1. orthorhombic Si2CGe (space group Cmm2), ε_[001] = +1%, uniaxial: GFN1-xTB (tight binding) DOS within ~0.4 eV of EF 0.058 states/eV per atom
2. tetragonal BeCa3N2O (space group P4/mmm): HSE06 calculated electronic band gap 2.30 eV
3. hexagonal Pt6CaB2 (space group P6/mmm): PET-OMAD-S (machine-learned potential) ΔHf -0.55 eV/atom
4. tetragonal ordered Cd0.5Hg0.5Te (space group P4/mmm): GGA-PBEsol ΘD (elastic) 181.8 K
5. trigonal Al2FeSn4O (space group P-3m1): HSE06 calculated electronic band gap 0.00 eV
6. tetragonal BePb4S4Te (space group I4/m): MACE-MPA-0 (machine-learned potential) (remark: without LO-TO splitting) highest optical phonon frequency at Γ 241 1/cm
7. K2InGaSb2 (space group Cm): r²SCAN (remark: doubtful: the gap is so narrow that the bands may be inverted) orientationally averaged effective hole mass (harmonic average) 0.423 m0
8. rhombohedral Mn2CuIO6 (space group R3): HISS maximum spin magnetic moment on a single atom 4.203 Bohr magnetons
9. monoclinic HgMg5O6 (space group C2/m): GGA-PBEsol ΔHf -2.31 eV/atom
10. ScAgO2 (space group P3m1): MACE-MPA-0 (machine-learned potential) mean atomic volume 13.6 A^3/atom
11. Zr3S3Se2Te (space group P3m1), +1.6% biaxial strain in the (0001) plane: HSE06+D3(BJ) calculated electronic band gap 0.00 eV
12. 1T-GeS2: r2SCAN-L (remark: doubtful: it includes the strain energy of another functional's geometry) ΔHf -0.27 eV/atom; vs experiment: GeS2 (phase not stated): formation enthalpy = -125.4 kJ/mol (298 K)
13. rhombohedral TaBiBa2O6 (space group R-3), at 2 GPa: GGA-PBEsol threshold energy for strong absorption (10 per micrometer) 3.086 eV, reflectivity at 589 nm 19.49 %, refractive index n (λ = 589 nm) 2.581, optical constant k at λ = 589 nm 0.000, refractive index n (λ = 193 nm) 1.914, optical constant k at λ = 193 nm 1.316
14. triclinic C10H18Br2N4S2Sn (space group P-1): r2SCAN+D3(BJ) unit cell dimension a 6.922 Å, lattice parameter b 7.244 Å, c-axis length 8.656 Å, ρ_calc 2.166 g/cc, mean nearest-neighbour distance 1.217 Å, minimum first-shell coordination distance d_min of C 1.074 Å; vs experiment: a = 8.641, b = 7.236, c = 7.337 Å (293 K, X-ray diffraction, on the paper's own axes)
15. In2SnGeGa2S6 (space group Amm2): r²SCAN ΔHf -0.40 eV/atom
16. SiO2 (space group Fd-3m): HSEsol calculated electronic band gap 7.22 eV; vs experiment: SiO2 (quartz, P3121): band gap = 9.0 eV (approximate)